First-principles data

crystal  symmetry  case  experimental value  theory  remark  result
Cs₃KAg₂As₂  Pm  -  -  DFT (PBE)  doubtful  static dielectric constant ε0 14
MnNiP  P6̄2m  -  -  SCAN  doubtful: it includes the strain energy of another functional's geometry  ΔEf -0.6 eV/atom
FeCoPtNi  Pmmm  -  Fe0.25Co0.25Ni0.25Pt0.25 (alloy, Fm-3m): saturation moment per atom 1.456 μB (50 K, isothermal magnetization curve)  revPBE  -  total magnetic moment per atom 1.4 μ_B/atom
GeSiS₄  I4̄  +2.4% uniaxial strain along [110]  -  MACE-MPA-0+D3(BJ) (machine-learned potential)  -  atomic volume 23 Å³/atom